Relaxed structures from a DFT study of Au on As's site in As2Se3 (P21/c)

They can include metastable forms and reference structures, such as a clean host or a free molecule. Learned potentials proposed many of the starting structures, and made any amorphous part.

A periodic cell (As23AuSe36, charge -2), relaxed in r2SCAN+rVV10 with forces of up to 0.16 eV/Å left:
60
Lattice="0 9.9959 0 0.1042 0 12.0943 12.9675 0 0.0064" pbc="T T T"
As 3.744 6.749 0.118
As 8.09 6.713 0.132
As 12.369 6.731 0.103
Se 0.071 8.793 1.102
Se 4.422 8.806 1.14
Se 8.73 8.783 1.15
Se 1.966 1.968 1.42
Se 6.26 1.928 1.466
Se 10.544 1.972 1.523
Se 2.225 5.93 1.829
Se 6.557 5.89 1.841
Se 10.904 5.899 1.863
As 5.978 8.026 2.826
As 10.302 8.033 2.839
As 1.627 8.09 2.816
As 0.454 2.806 3.166
As 4.813 2.937 3.184
As 9.229 3.067 3.344
Se 12.941 0.634 4.03
Se 4.261 0.842 4.213
Se 8.497 0.853 4.238
Se 0.25 7.024 4.535
Se 4.566 7.029 4.553
Se 8.902 7.043 4.561
Se 2.105 3.766 4.743
Se 10.723 3.732 4.931
Se 6.346 3.773 4.862
As 7.049 1.725 5.918
As 2.665 1.784 5.914
Au 12.629 1.816 6.148
As 1.594 8.318 6.138
As 5.995 8.219 6.16
As 10.295 8.287 6.156
Se 2.269 6.246 7.163
Se 6.648 6.161 7.207
Se 10.977 6.201 7.164
Se 8.526 2.932 7.488
Se 4.074 3.05 7.516
Se 12.923 3.435 7.937
Se 0.067 9.123 7.863
Se 4.489 9.076 7.88
Se 8.772 9.072 7.897
As 3.844 6.964 8.849
As 8.225 6.933 8.879
As 12.504 6.965 8.875
As 7.093 1.984 9.219
As 2.657 2.102 9.259
As 11.398 2.224 9.267
Se 6.487 4.071 10.252
Se 2.303 4.178 10.424
Se 10.684 4.206 10.434
Se 6.802 7.928 10.599
Se 2.464 7.984 10.583
Se 11.102 7.998 10.596
Se 4.292 1.173 10.849
Se 8.657 1.169 10.889
Se 12.93 1.27 10.918
As 4.971 3.169 11.963
As 0.673 3.258 12.015
As 9.21 3.173 12.083

A periodic cell (As47AuSe72), relaxed in r2SCAN+rVV10:
120
Lattice="0.1042 9.9959 12.0943 -0.1042 9.9959 -12.0943 -12.9675 9.9959 -0.0064" pbc="T T T"
Se -2.505 12.069 -10.605
Se -6.442 15.873 -10.26
As -11.368 18.053 -9.253
As -3.875 13.039 -8.837
Se -0.388 10.922 -8.114
Se -4.447 10.925 -7.842
Se -12.776 17.044 -7.53
Se -8.453 16.984 -7.523
Se -6.676 13.784 -7.202
Se -2.422 13.931 -7.153
As -5.993 11.734 -6.158
As -10.37 21.768 -6.177
Au -0.886 12.262 -6.134
As -2.714 8.314 -5.917
As -7.039 18.203 -5.93
As -11.384 18.295 -5.942
Se -2.047 6.258 -4.883
Se -10.748 16.242 -4.883
Se -6.401 16.158 -4.862
Se -1.998 16.125 -4.839
Se -8.923 12.98 -4.591
Se -8.996 22.991 -4.555
Se -4.613 12.961 -4.546
Se -4.244 9.116 -4.187
Se -4.216 19.033 -4.241
Se -8.533 19.093 -4.218
Se -12.887 19.177 -4.232
Se -0.291 13.468 -4.133
As -4.803 6.985 -3.201
As -0.491 7.06 -3.213
As -4.819 16.941 -3.202
As -9.156 16.987 -3.218
As -0.454 16.986 -3.176
As -10.337 11.976 -2.873
As -6.037 11.97 -2.831
As -1.798 12.19 -2.752
As -10.388 22.003 -2.803
As -6.05 21.967 -2.823
Se -10.91 14.105 -1.902
Se -2.309 4.12 -1.843
Se -6.611 14.08 -1.816
Se -10.885 24.114 -1.74
Se -2.46 14.206 -1.627
Se -6.218 7.976 -1.468
Se -1.911 8.038 -1.482
Se -10.532 18.013 -1.481
Se -6.211 17.978 -1.484
Se -1.897 18.005 -1.482
Se -0.14 1.224 -1.184
Se -8.782 11.186 -1.191
Se -8.805 21.181 -1.161
Se -4.464 21.201 -1.161
Se -4.471 11.186 -1.144
Se -0.221 11.274 -1.133
As -12.412 13.273 -0.175
As -3.825 3.269 -0.121
As -8.139 13.226 -0.111
As -8.136 23.224 -0.1
As -12.457 23.272 -0.062
As -3.951 13.222 0.01
As -4.822 6.743 0.125
As -0.487 6.791 0.078
As -9.141 16.769 0.114
As -4.816 16.766 0.135
As -0.523 16.765 0.133
As -9.152 26.743 0.133
Se -8.469 8.799 1.177
Se -4.161 8.774 1.214
Se -12.83 18.826 1.167
Se -8.482 18.812 1.175
Se -4.183 18.823 1.18
Se -12.827 28.818 1.161
Se -10.994 12.019 1.378
Se -6.77 11.964 1.495
Se -2.467 12.008 1.541
Se -11.079 22.007 1.512
Se -6.713 22.001 1.488
Se -1.965 5.876 1.785
Se -10.667 15.923 1.822
Se -6.334 15.909 1.849
Se -2.031 15.929 1.86
Se -10.676 25.922 1.852
As -2.551 7.958 2.83
As -11.248 18.037 2.829
As -2.601 18.054 2.848
As -6.925 7.983 2.855
As -6.92 18.022 2.851
As -12.424 12.993 3.078
As -8.169 13.001 3.216
As -12.482 23.021 3.235
As -8.123 23.009 3.208
As -3.868 12.995 3.268
Se -8.747 10.884 4.225
Se -0.101 10.907 4.231
Se -8.737 20.894 4.193
Se -4.442 10.877 4.265
Se -3.927 6.863 4.566
Se -12.64 17.012 4.558
Se -8.331 17.011 4.574
Se -4.001 17.059 4.584
Se -10.867 13.791 4.796
Se -6.612 13.788 4.899
Se -2.285 13.798 4.913
Se -10.897 23.801 4.888
As -10.23 21.747 5.92
As -5.962 11.742 5.963
As -1.61 11.752 5.954
As -2.586 8.166 6.162
As -6.935 18.245 6.173
As -11.261 18.254 6.163
Se -10.612 16.2 7.212
Se -6.27 16.197 7.223
Se -4.552 12.979 7.542
Se -0.207 12.995 7.531
Se -12.788 19.098 7.872
Se -8.449 19.086 7.895
As -9.037 16.971 8.891
As -1.619 11.999 9.257
Se -6.55 14.087 10.254
Se -10.431 17.989 10.623

A periodic cell (As47AuSe72, charge +2), relaxed in r2SCAN+rVV10:
120
Lattice="0.1042 9.9959 12.0943 -0.1042 9.9959 -12.0943 -12.9675 9.9959 -0.0064" pbc="T T T"
Se -2.479 11.95 -10.5
Se -6.495 15.907 -10.228
As -11.377 18.049 -9.274
As -3.622 12.717 -8.519
Se -0.111 11.21 -8.21
Se -4.77 10.717 -7.964
Se -8.467 17.024 -7.524
Se -12.762 17.063 -7.508
Se -6.694 13.805 -7.264
Se -1.654 12.368 -6.837
As -10.302 21.78 -6.252
As -6.167 11.725 -6.209
As -11.268 18.194 -5.964
As -2.938 8.264 -5.922
As -7.037 18.224 -5.933
Au -1.367 10.344 -5.421
Se -2.101 6.253 -4.902
Se -2.062 16.134 -4.911
Se -10.71 16.174 -4.853
Se -6.432 16.171 -4.87
Se -4.623 12.915 -4.726
Se -8.908 12.993 -4.63
Se -8.887 22.896 -4.579
Se -4.409 9.047 -4.173
Se -4.235 19.049 -4.215
Se -8.552 19.086 -4.203
Se -12.718 19.094 -4.085
Se -12.741 23.568 -3.897
As -4.923 6.91 -3.176
As -0.598 6.939 -3.186
As -4.837 16.944 -3.211
As -9.121 16.973 -3.191
As -0.525 16.982 -3.223
As -10.29 11.969 -2.9
As -5.942 11.96 -2.901
As -1.626 12.252 -2.871
As -10.215 21.757 -2.904
As -5.93 21.939 -2.81
Se -11.231 23.891 -2.092
Se -10.869 14.103 -1.938
Se -6.487 14.078 -1.883
Se -2.255 4.088 -1.732
Se -2.32 14.239 -1.671
Se -1.983 7.928 -1.46
Se -10.535 17.996 -1.477
Se -6.222 17.976 -1.48
Se -1.932 18.005 -1.493
Se -6.283 7.954 -1.447
Se -4.272 11.191 -1.31
Se -0.064 1.204 -1.159
Se -0.336 11.07 -1.212
Se -8.694 11.202 -1.242
Se -8.736 21.209 -1.125
Se -4.401 21.2 -1.083
As -8.032 13.245 -0.179
As -12.349 13.276 -0.201
As -8.061 23.307 -0.155
As -3.854 13.212 -0.085
As -3.786 3.265 -0.004
As -12.721 23.03 -0.032
As -4.874 6.734 0.143
As -0.535 6.739 0.148
As -4.847 16.73 0.122
As -9.124 16.785 0.117
As -0.544 16.775 0.114
As -9.181 26.781 0.123
Se -8.511 8.831 1.17
Se -4.203 8.788 1.174
Se -12.886 18.807 1.172
Se -8.483 18.824 1.184
Se -4.197 18.777 1.177
Se -12.879 28.815 1.184
Se -6.665 11.974 1.426
Se -10.842 12.109 1.362
Se -2.406 11.978 1.492
Se -11.154 21.974 1.452
Se -6.699 22.11 1.467
Se -6.374 15.887 1.834
Se -2.036 15.895 1.847
Se -10.662 15.96 1.821
Se -10.694 25.924 1.836
Se -2.043 5.882 1.863
As -6.95 8.041 2.845
As -11.27 18.07 2.826
As -2.65 7.993 2.857
As -6.94 17.998 2.859
As -2.664 17.986 2.866
As -12.14 13.294 3.018
As -8.038 13.021 3.163
As -3.803 13.014 3.232
As -12.5 23.053 3.235
As -8.174 23.072 3.17
Se -8.687 10.905 4.149
Se -8.756 20.932 4.127
Se -4.356 10.882 4.217
Se -0.076 10.925 4.225
Se -4.107 16.923 4.536
Se -4.042 6.943 4.571
Se -12.649 17.036 4.555
Se -8.385 17.006 4.56
Se -10.677 13.899 4.834
Se -10.888 23.831 4.848
Se -6.505 13.769 4.88
Se -2.231 13.798 4.897
As -5.862 11.713 5.94
As -10.234 21.771 5.885
As -1.591 11.747 5.962
As -2.641 8.186 6.144
As -6.982 18.217 6.166
As -11.289 18.29 6.162
Se -6.378 16.156 7.226
Se -10.595 16.25 7.21
Se -4.463 12.958 7.536
Se -0.206 12.999 7.557
Se -12.833 19.104 7.863
Se -8.455 19.116 7.892
As -9.058 17.018 8.91
As -1.578 11.979 9.309
Se -6.439 14.085 10.221
Se -10.481 18.013 10.626

A periodic cell (As47AuSe72, charge -2), relaxed in r2SCAN+rVV10:
120
Lattice="0.1042 9.9959 12.0943 -0.1042 9.9959 -12.0943 -12.9675 9.9959 -0.0064" pbc="T T T"
Se -2.526 12.007 -10.612
Se -6.462 15.94 -10.219
As -11.433 18.115 -9.242
As -4.066 13.018 -8.944
Se -4.533 10.861 -7.888
Se -12.962 20.642 -7.913
Se -12.785 17.029 -7.514
Se -8.462 17.066 -7.516
Se -2.764 14.049 -7.322
Se -6.69 13.77 -7.235
Au -1.171 12.397 -6.411
As -5.983 11.724 -6.178
As -10.391 21.762 -6.197
As -2.722 8.297 -5.917
As -11.411 18.303 -5.924
As -7.062 18.285 -5.907
Se -2.077 6.239 -4.86
Se -10.752 16.234 -4.877
Se -6.394 16.214 -4.9
Se -2.075 16.158 -4.924
Se -8.914 12.998 -4.591
Se -4.541 12.962 -4.622
Se -8.987 23.005 -4.578
Se -12.987 23.224 -4.318
Se -4.258 9.105 -4.192
Se -12.934 19.139 -4.212
Se -8.574 19.107 -4.177
Se -4.21 19.088 -4.164
As -4.821 6.981 -3.191
As -0.507 7.024 -3.185
As -0.512 16.915 -3.235
As -9.169 16.978 -3.209
As -4.82 16.954 -3.214
As -10.313 11.989 -2.864
As -5.961 11.993 -2.887
As -1.539 12.108 -2.915
As -10.449 22.052 -2.864
As -6.059 21.996 -2.838
Se -10.911 14.105 -1.881
Se -6.569 14.095 -1.865
Se -2.301 4.1 -1.831
Se -2.259 14.142 -1.777
Se -10.839 24.138 -1.712
Se -6.236 7.98 -1.465
Se -1.927 8.024 -1.465
Se -10.557 17.974 -1.466
Se -6.22 17.962 -1.48
Se -1.902 17.961 -1.505
Se -0.102 1.215 -1.199
Se -8.728 11.196 -1.223
Se -4.402 11.214 -1.208
Se -8.807 21.186 -1.215
Se -4.476 21.192 -1.189
Se -0.099 11.228 -1.125
As -3.801 3.226 -0.102
As -12.393 13.247 -0.128
As -8.091 13.235 -0.147
As -3.791 13.259 -0.125
As -12.412 23.248 -0.067
As -8.175 23.196 -0.118
As -4.843 6.762 0.147
As -0.554 6.776 0.14
As -9.159 16.736 0.129
As -4.812 16.747 0.125
As -0.51 16.738 0.112
As -9.202 26.746 0.142
Se -8.549 8.822 1.162
Se -4.182 8.833 1.153
Se -12.789 18.816 1.164
Se -8.489 18.794 1.16
Se -4.178 18.807 1.17
Se -12.915 28.81 1.168
Se -10.954 12.021 1.374
Se -6.712 12.002 1.466
Se -2.406 12.024 1.494
Se -6.78 21.939 1.477
Se -11.031 21.982 1.532
Se -10.671 15.889 1.844
Se -6.333 15.898 1.839
Se -2.036 15.908 1.841
Se -2.01 5.942 1.894
Se -10.721 25.945 1.857
As -6.97 8.077 2.836
As -2.619 8.09 2.844
As -11.249 18.011 2.842
As -6.916 18.021 2.835
As -2.596 18.038 2.844
As -12.48 12.764 3.2
As -8.149 13.007 3.194
As -3.811 13.054 3.202
As -12.443 23.017 3.221
As -8.154 22.981 3.193
Se -8.692 10.897 4.22
Se -4.396 10.943 4.21
Se -0.083 10.915 4.236
Se -8.76 20.878 4.217
Se -4.095 7.216 4.567
Se -12.67 17.016 4.564
Se -8.323 17.014 4.567
Se -4.001 17.025 4.58
Se -10.856 13.766 4.76
Se -6.576 13.827 4.86
Se -2.241 13.83 4.882
Se -10.889 23.811 4.896
As -5.926 11.787 5.923
As -1.601 11.781 5.941
As -10.235 21.76 5.941
As -2.613 8.27 6.185
As -11.271 18.241 6.163
As -6.933 18.242 6.178
Se -10.607 16.181 7.196
Se -6.291 16.191 7.235
Se -4.534 13.009 7.535
Se -0.197 13.006 7.532
Se -12.776 19.061 7.894
Se -8.457 19.081 7.896
As -9.06 16.964 8.889
As -1.593 11.99 9.261
Se -6.53 14.101 10.283
Se -10.475 17.981 10.607

A periodic cell (As47AuSe72, charge +1, atomic moments summing to 0.7 μB), relaxed in r2SCAN+rVV10:
120
Lattice="0.1042 9.9959 12.0943 -0.1042 9.9959 -12.0943 -12.9675 9.9959 -0.0064" pbc="T T T"
Se -2.576 12.242 -10.587
Se -6.368 15.87 -10.308
As -11.3 18.052 -9.254
As -4.187 13.238 -9.024
Se -0.272 10.891 -7.921
Se -3.961 11.259 -7.591
Se -12.697 17.02 -7.541
Se -8.402 16.968 -7.54
Se -2.928 14.503 -7.309
Se -6.682 13.791 -7.243
Au -1.95 12.062 -6.247
As -10.382 21.731 -6.174
As -5.939 11.823 -6.109
As -2.619 8.262 -5.925
As -6.986 18.183 -5.945
As -11.306 18.261 -5.946
Se -1.979 6.199 -4.904
Se -6.321 16.14 -4.882
Se -10.648 16.199 -4.901
Se -1.85 16.027 -4.832
Se -8.937 12.94 -4.56
Se -0.391 12.962 -4.577
Se -8.96 22.953 -4.576
Se -4.659 13.014 -4.45
Se -4.076 18.975 -4.277
Se -4.136 9.107 -4.207
Se -12.821 19.104 -4.24
Se -8.461 19.067 -4.228
As -4.727 6.985 -3.22
As -0.396 6.98 -3.248
As -4.73 16.902 -3.217
As -0.325 16.934 -3.15
As -9.078 16.957 -3.226
As -1.747 11.95 -2.855
As -10.386 21.975 -2.859
As -10.361 11.956 -2.825
As -6.05 21.933 -2.85
As -6.1 11.959 -2.748
Se -2.313 4.117 -1.92
Se -10.939 14.087 -1.859
Se -6.656 14.093 -1.786
Se -2.348 14.062 -1.835
Se -10.928 24.092 -1.84
Se -6.122 7.984 -1.474
Se -1.803 7.997 -1.524
Se -10.457 17.994 -1.499
Se -6.104 17.978 -1.515
Se -1.802 17.952 -1.493
Se -0.145 11.2 -1.182
Se -8.831 21.167 -1.18
Se -4.467 21.205 -1.162
Se -0.188 1.222 -1.14
Se -8.808 11.194 -1.129
Se -4.515 11.172 -1.106
As -3.853 3.323 -0.212
As -8.159 23.222 -0.153
As -8.167 13.25 -0.068
As -3.825 13.232 -0.091
As -12.475 13.279 -0.14
As -12.466 23.247 -0.14
As -0.346 6.785 0.014
As -4.717 6.754 0.105
As -9.063 16.756 0.102
As -4.709 16.798 0.134
As -9.097 26.74 0.117
As -0.428 16.743 0.15
Se -12.741 18.822 1.15
Se -8.415 18.809 1.149
Se -8.389 8.792 1.165
Se -4.025 8.77 1.219
Se -4.062 18.855 1.177
Se -12.768 28.815 1.169
Se -6.759 12.017 1.51
Se -2.399 12.01 1.49
Se -11.111 12.056 1.489
Se -11.068 22.019 1.468
Se -6.775 21.961 1.458
Se -1.813 5.855 1.719
Se -10.591 15.907 1.806
Se -6.234 15.939 1.843
Se -10.608 25.924 1.84
Se -1.955 15.913 1.858
As -2.307 7.971 2.712
As -6.872 7.963 2.846
As -11.145 18.023 2.811
As -6.853 18.043 2.836
As -2.507 18.041 2.852
As -8.167 13.02 3.236
As -3.83 12.984 3.213
As -12.463 23.017 3.206
As -8.176 22.957 3.187
As -12.517 12.999 3.256
Se -8.756 10.895 4.203
Se -4.417 10.864 4.208
Se -0.073 10.895 4.198
Se -8.725 20.855 4.213
Se -3.75 6.791 4.494
Se -12.54 16.982 4.534
Se -8.251 17.016 4.558
Se -3.937 17.057 4.569
Se -10.912 13.792 4.892
Se -6.575 13.781 4.896
Se -2.273 13.774 4.891
Se -10.878 23.773 4.881
As -5.936 11.719 5.92
As -1.597 11.725 5.918
As -10.238 21.718 5.929
As -2.355 8.113 6.24
As -11.175 18.223 6.152
As -6.861 18.247 6.165
Se -10.524 16.181 7.218
Se -6.201 16.199 7.214
Se -4.537 12.938 7.523
Se -0.195 12.946 7.518
Se -12.761 19.046 7.841
Se -8.383 19.094 7.884
As -8.956 16.98 8.89
As -1.623 11.967 9.242
Se -6.559 14.063 10.211
Se -10.369 18 10.61

A periodic cell (As23AuSe36), relaxed in r2SCAN+rVV10 with forces of up to 0.12 eV/Å left:
60
Lattice="0 9.9959 0 0.1042 0 12.0943 12.9675 0 0.0064" pbc="T T T"
As 12.543 6.801 0.07
As 3.765 6.767 0.151
As 8.225 6.822 0.175
Se 4.478 8.822 1.175
Se 0.012 8.887 1.196
Se 8.885 8.857 1.267
Se 1.909 2.078 1.447
Se 6.159 1.948 1.522
Se 10.53 2.266 1.525
Se 6.66 5.918 1.832
Se 11.061 5.893 1.774
Se 2.211 6.004 1.835
As 10.604 8.029 2.772
As 5.994 7.999 2.856
As 1.636 8.184 2.858
As 8.917 3.211 3.108
As 0.441 2.771 3.306
As 4.769 2.937 3.261
Se 13.002 0.629 4.218
Se 4.21 0.832 4.267
Se 9.215 1.254 4.549
Se 9.13 6.853 4.525
Se 0.32 7.011 4.556
Se 4.603 6.967 4.567
Se 2.035 3.742 4.887
Se 6.404 3.752 4.885
Se 10.1 4.462 4.872
Au 11.203 2.174 5.821
As 2.672 1.717 5.958
As 7.172 1.773 5.986
As 1.698 8.27 6.149
As 10.532 8.149 6.234
As 6.028 8.16 6.175
Se 11.195 6.06 7.241
Se 2.351 6.209 7.222
Se 6.683 6.127 7.255
Se 4.14 2.954 7.529
Se 12.719 3.099 7.561
Se 8.399 2.964 7.674
Se 8.921 8.988 7.849
Se 0.131 9.088 7.837
Se 4.554 9.078 7.885
As 8.286 6.906 8.899
As 3.913 6.979 8.904
As 12.695 6.965 8.928
As 11.34 2.062 9.224
As 2.706 2.014 9.257
As 6.935 1.939 9.355
Se 10.668 4.156 10.248
Se 2.221 4.145 10.273
Se 6.379 4.079 10.312
Se 2.522 8.041 10.61
Se 6.919 7.971 10.623
Se 11.206 7.99 10.572
Se 4.243 1.171 10.941
Se 12.907 1.3 10.927
Se 8.549 1.203 11.005
As 4.863 3.215 12.029
As 0.648 3.332 11.968
As 9.177 3.316 11.952

A periodic cell (As23AuSe36), relaxed in r2SCAN+rVV10 with forces of up to 0.11 eV/Å left:
60
Lattice="0 9.9959 0 0.1042 0 12.0943 12.9675 0 0.0064" pbc="T T T"
As 8.129 6.733 0.116
As 3.79 6.771 0.094
As 12.437 6.797 0.07
Se 0.088 8.849 1.132
Se 4.473 8.805 1.149
Se 8.779 8.774 1.183
Se 2.011 1.993 1.378
Se 6.284 1.919 1.48
Se 10.587 2.027 1.536
Se 2.247 5.939 1.788
Se 6.597 5.868 1.811
Se 10.962 5.876 1.782
As 6.015 7.979 2.822
As 10.378 7.966 2.812
As 1.669 8.066 2.792
As 0.585 2.959 3.088
As 4.866 2.961 3.183
As 9.257 2.974 3.32
Se 12.787 0.885 4.028
Se 4.26 0.856 4.202
Se 8.659 0.862 4.298
Se 8.983 6.897 4.541
Se 0.292 7.029 4.518
Se 4.597 6.977 4.53
Se 2.167 3.804 4.761
Se 6.411 3.751 4.867
Se 10.711 3.897 4.959
As 7.092 1.712 5.939
As 2.754 1.784 5.888
Au 12.271 2.262 5.984
As 6.028 8.173 6.127
As 10.341 8.208 6.121
As 1.667 8.312 6.096
Se 6.662 6.134 7.209
Se 11.076 6.181 7.212
Se 2.315 6.263 7.165
Se 8.514 2.916 7.529
Se 4.176 2.991 7.485
Se 8.814 9.022 7.837
Se 4.545 9.081 7.839
Se 0.127 9.167 7.791
Se 12.844 3.55 7.949
As 3.899 6.988 8.847
As 8.242 6.914 8.87
As 12.595 7.061 8.882
As 2.803 1.991 9.231
As 7.113 1.932 9.257
As 11.343 2.23 9.297
Se 6.524 4.045 10.258
Se 2.304 4.11 10.276
Se 10.67 4.221 10.451
Se 6.848 7.947 10.587
Se 2.523 8.023 10.575
Se 11.141 8.045 10.576
Se 4.355 1.141 10.876
Se 8.7 1.162 10.929
Se 12.923 1.287 10.891
As 0.72 3.286 11.942
As 5.012 3.173 11.97
As 9.186 3.203 12.079

A periodic cell (As47AuSe72), relaxed in r2SCAN+rVV10:
120
Lattice="0.1042 9.9959 12.0943 -0.1042 9.9959 -12.0943 -12.9675 9.9959 -0.0064" pbc="T T T"
Se -2.471 12.07 -10.613
Se -6.445 15.877 -10.256
As -11.381 18.054 -9.256
As -3.838 13.027 -8.835
Se -0.348 10.909 -8.116
Se -4.43 10.919 -7.84
Se -8.462 16.99 -7.518
Se -12.79 17.052 -7.526
Se -6.641 13.802 -7.217
Se -2.373 13.896 -7.156
As -5.974 11.752 -6.162
As -10.335 21.777 -6.172
Au -0.837 12.24 -6.125
As -2.72 8.326 -5.918
As -7.05 18.221 -5.932
As -11.398 18.314 -5.947
Se -2.067 6.268 -4.872
Se -6.427 16.176 -4.855
Se -10.774 16.262 -4.875
Se -2.03 16.142 -4.836
Se -8.897 13 -4.601
Se -4.602 12.996 -4.562
Se -8.971 23.013 -4.557
Se -4.249 9.133 -4.188
Se -8.543 19.116 -4.22
Se -4.22 19.051 -4.237
Se -12.891 19.201 -4.229
Se -0.261 13.469 -4.136
As -4.819 7.003 -3.206
As -0.504 7.082 -3.213
As -9.17 17.011 -3.221
As -4.835 16.961 -3.203
As -0.47 16.996 -3.182
As -10.31 12.003 -2.875
As -6.013 11.995 -2.84
As -1.776 12.2 -2.753
As -10.369 22.025 -2.805
As -6.021 21.994 -2.818
Se -10.889 14.13 -1.906
Se -2.291 4.142 -1.841
Se -6.594 14.103 -1.825
Se -10.87 24.133 -1.738
Se -2.445 14.219 -1.638
Se -6.229 7.988 -1.465
Se -1.926 8.052 -1.476
Se -10.545 18.029 -1.477
Se -6.224 17.995 -1.479
Se -1.906 18.013 -1.476
Se -0.104 1.245 -1.195
Se -8.747 11.208 -1.202
Se -4.437 11.2 -1.167
Se -8.772 21.202 -1.169
Se -4.425 21.221 -1.169
Se -0.193 11.284 -1.144
As -12.386 13.291 -0.174
As -3.794 3.284 -0.111
As -8.117 13.249 -0.114
As -8.118 23.245 -0.1
As -12.444 23.282 -0.058
As -3.934 13.232 0.004
As -4.832 6.749 0.12
As -0.501 6.797 0.077
As -9.155 16.776 0.11
As -4.829 16.771 0.13
As -0.532 16.765 0.13
As -9.16 26.749 0.129
Se -8.491 8.804 1.184
Se -4.19 8.784 1.217
Se -12.854 18.832 1.173
Se -8.509 18.817 1.186
Se -4.213 18.827 1.189
Se -12.853 28.819 1.169
Se -10.967 12.025 1.363
Se -6.748 11.979 1.485
Se -2.45 12.016 1.53
Se -11.063 22.015 1.506
Se -6.678 22.027 1.48
Se -1.974 5.886 1.793
Se -10.677 15.928 1.824
Se -6.343 15.908 1.846
Se -2.037 15.928 1.861
Se -10.676 25.923 1.854
As -2.575 7.969 2.83
As -11.266 18.04 2.828
As -6.936 18.019 2.849
As -2.616 18.053 2.843
As -6.937 7.985 2.853
As -12.393 12.984 3.077
As -8.142 13.009 3.213
As -12.46 23.03 3.236
As -8.097 23.021 3.205
As -3.843 13.004 3.266
Se -8.72 10.892 4.22
Se -0.087 10.916 4.229
Se -8.717 20.904 4.187
Se -4.423 10.887 4.263
Se -3.951 6.88 4.567
Se -12.654 17.02 4.565
Se -8.348 17.018 4.578
Se -4.008 17.062 4.59
Se -10.833 13.792 4.789
Se -6.574 13.801 4.885
Se -2.25 13.809 4.903
Se -10.86 23.813 4.874
As -10.207 21.759 5.918
As -5.936 11.759 5.966
As -1.589 11.765 5.958
As -2.599 8.181 6.154
As -11.274 18.271 6.16
As -6.946 18.257 6.167
Se -10.632 16.218 7.217
Se -6.297 16.21 7.229
Se -4.527 13.003 7.54
Se -0.182 13.016 7.525
Se -12.794 19.111 7.878
Se -8.452 19.103 7.896
As -9.05 16.989 8.888
As -1.592 12.024 9.257
Se -6.53 14.113 10.257
Se -10.445 18 10.627

A periodic cell (As23AuSe36, charge +2), relaxed in r2SCAN+rVV10 with forces of up to 0.13 eV/Å left:
60
Lattice="0 9.9959 0 0.1042 0 12.0943 12.9675 0 0.0064" pbc="T T T"
As 3.837 6.767 0.122
As 12.609 6.837 0.089
As 8.254 6.797 0.157
Se 4.518 8.812 1.176
Se 0.187 8.894 1.225
Se 8.893 8.826 1.271
Se 6.179 1.977 1.509
Se 10.439 2.297 1.512
Se 1.737 2.096 1.616
Se 11.115 5.891 1.745
Se 2.312 5.935 1.827
Se 6.659 5.894 1.793
As 10.602 7.992 2.753
As 6.024 7.969 2.857
As 1.784 8.054 2.854
As 8.794 3.313 3.01
As 4.73 2.997 3.208
As 0.372 3.196 3.331
Se 4.176 0.873 4.192
Se 12.51 1.132 4.308
Se 8.933 1.227 4.357
Se 9.158 6.789 4.515
Se 0.373 6.997 4.548
Se 4.632 6.941 4.57
Se 10.106 4.586 4.678
Se 2.052 3.826 4.944
Se 6.323 3.795 4.891
As 2.661 1.727 5.911
As 7.038 1.75 5.903
Au 10.757 1.945 5.96
As 6.068 8.124 6.166
As 1.742 8.209 6.172
As 10.662 8.133 6.298
Se 11.188 6.013 7.273
Se 6.742 6.109 7.268
Se 2.39 6.177 7.26
Se 8.616 2.819 7.442
Se 12.529 2.738 7.493
Se 4.098 2.911 7.519
Se 0.108 9.016 7.83
Se 8.99 8.973 7.836
Se 4.593 9.055 7.866
As 8.348 6.894 8.903
As 3.967 6.97 8.917
As 12.709 6.897 8.956
As 6.977 1.817 9.325
As 11.272 1.823 9.343
As 2.757 1.897 9.269
Se 6.471 4.034 10.17
Se 10.685 4.021 10.161
Se 2.158 4.014 10.259
Se 2.575 8.041 10.61
Se 6.96 7.956 10.608
Se 11.242 7.966 10.593
Se 4.452 1.144 10.864
Se 8.503 1.149 11.032
Se 12.908 1.163 10.998
As 4.976 3.231 11.945
As 0.55 3.265 11.938
As 9.139 3.323 11.884
